| Compound | Space group | Case | Method | Remark | Result | measured |
|---|---|---|---|---|---|---|
| ScSb3Te6 | R-3m | - | r2SCAN+D4 | - | net magnetization 0.00 μB per atom | - |
| Hg2NbSbO6 | C2 | - | HSE06 hybrid DFT | - | E_form -1.50 eV atom⁻¹ | - |
| RbSc5Te8 | C2/m | - | HSE06 hybrid DFT | - | calculated band gap 1.04 eV | - |
| MnSi6C5N2 | Pnnm | - | r2SCAN meta-GGA | - | site magnetic moment (max.) 3.76 μB; saturation magnetic polarisation J_s 0.00 T; energy by which FM order is favored over the best competing order -365.9 meV per magnetic atom | - |
| Na6NiO4 | Cc | - | r2SCAN+U | the magnetic order is undecided | site magnetic moment (max.) 1.60 μB; saturation magnetic polarisation J_s 0.16 T; energy by which FM order is favored over the best competing order 0.0 meV per magnetic atom | - |
| Re4Al3(001) slab | I4/mmm | - | r2SCAN meta-GGA | - | surface energy γ 1.78 J/m2 | - |
| YNi2InO7 | P4122 | - | r2SCAN+U | - | K_0 216 GPa | - |
| Gd2ZrO5 | Cmcm | - | Boltzmann equation in r2SCAN | - | relative coherence contribution to the lattice thermal conductivity at 300 K (BTE, r2SCAN) 3.83 %; average relative linewidth ⟨Γ/ω⟩ at 300 K from the r2SCAN phonon Boltzmann equation 2.04 % | - |
| Ag2MgPtS4 | C2/m | temperature: 300 | Boltzmann equation in PET-MAD, on a structure that the potential relaxed and DFT didn't | - | relative coherence contribution to the lattice thermal conductivity at 300 K (BTE, machine-learned potential) 2.11 %; relative contribution of four-phonon processes to the scattering of heat-carrying modes at 300 K, from the Boltzmann transport equation with a machine-learned potential 12.7 %; mean free path above which phonons carry half of the heat at 300 K (Boltzmann transport, machine-learned potential) 30.2 nm; κ_lat (a axis, 300 K, MLIP-BTE) 7.68 W m-1 K-1; lattice thermal conductivity κ_b at 300 K from BTE calculations with an ML potential 7.96 W m-1 K-1; lattice thermal conductivity κ_L in the c direction at 300 K from the phonon BTE with a machine learning interatomic potential 3.78 W m-1 K-1 | - |
| Zn3InP3 | P42/nmc | - | r2SCAN meta-GGA | - | cell volume per atom 20.5 Å³ per atom | - |
| RbMnN2 | Cmce | - | r2SCAN meta-GGA | - | K_0 44 GPa | - |
| CaCr3O4 | Pm-3n | carriers: holes | HSE06 hybrid DFT | without spin-orbit coupling | hole mass m_h along the lowest-mass direction with the HSE06 hybrid functional 6.86 m_0; maximum effective mass of holes over all directions with the HSE06 hybrid functional 6.86 m_0; assured hole density-of-states effective mass (HSE06) 6.95 m_0; p-type Fermi surface complexity factor calculated with the HSE06 hybrid functional 1.5; assured HSE06 complexity factor for holes 0.4; min[E_VB1(k) − E_VB2(k)] for the top two valence bands near the VBM (HSE06) 0.18 eV | - |
| Rb3Ag | C2/m | spin-orbit: if heavy | isotropic Eliashberg theory in r2SCAN | - | r2SCAN-based isotropic Migdal–Eliashberg critical temperature corrected for spin-orbit interaction where applicable 0.0 K | - |
| ZnAuSCl | Pmc21 | - | HSEsol | - | static dielectric constant κ 6.1 | - |
| Ca4MgNi3H12(211) slab | Im-3m | no spin | r2SCAN meta-GGA | - | surface energy γ 0.56 J/m2 | - |
| VB2O5 | C2 | - | r2SCAN+U | - | site magnetic moment (max.) 0.72 μB; saturation magnetic polarisation J_s 0.00 T; energy by which FM order is favored over the best competing order -16.5 meV per magnetic atom | - |
| Ba3La2Te10 | I4/mmm | (110) surface | r2SCAN+rVV10 | - | WF 4.34 eV | - |
| CaO2 | I41/acd | - | r2SCAN+rVV10 | - | E_form -2.18 eV atom⁻¹ | CaO2 (CaC2 type, I4/mmm): formation enthalpy -157.5 kcal/mol (298 K) |
| BaTiO(BO3)F | P63 | - | r2SCAN meta-GGA | - | static dielectric constant κ 12.1 | - |
| Li5MgZnAs3 | P63mc | - | r2SCAN meta-GGA | - | mass per unit volume 3.32 g/cm³; E_compound − E_competing phases 19 meV/atom; atomisation energy per atom 2.73 eV atom⁻¹ | - |
| SrZn2F6 | P-31m | - | r2SCAN meta-GGA | - | lattice contribution to the thermal conductivity along a at 300 K (Boltzmann transport, r2SCAN functional) 3.63 W m-1 K-1; κ_L along b at 300 K (r2SCAN, phonon BTE) 3.63 W m-1 K-1; r2SCAN BTE lattice thermal conductivity along c at 300 K 2.78 W m-1 K-1; Λ at κ_cum/κ_L = 0.5 (r2SCAN phonon BTE, 300 K) 15.4 nm; average LTC at 300 K excluding isotope scattering, from r2SCAN Boltzmann transport calculations 3.36 W m-1 K-1; four-phonon scattering fraction for heat-carrying modes at 300 K from the Boltzmann transport equation with r2SCAN 12.0 % | - |
| LiMgMn2GeAs | P4mm | - | r2SCAN meta-GGA | - | E_compound − E_competing phases 86 meV/atom; atomisation energy per atom 3.20 eV atom⁻¹ | - |
| Rb16PdGe7Cl46 | I4/mmm | - | the Bethe-Salpeter equation (on r2SCAN's bands) | - | lowest singlet exciton binding energy from the Bethe–Salpeter equation 2.019 eV; energy of the lowest singlet exciton relative to the lowest triplet 543.7 meV | - |
| TmOI | P4/nmm | - | r2SCAN+rVV10 | - | cell volume per atom 22.6 Å³ per atom | volume 23.22 Å³/atom (diffraction) |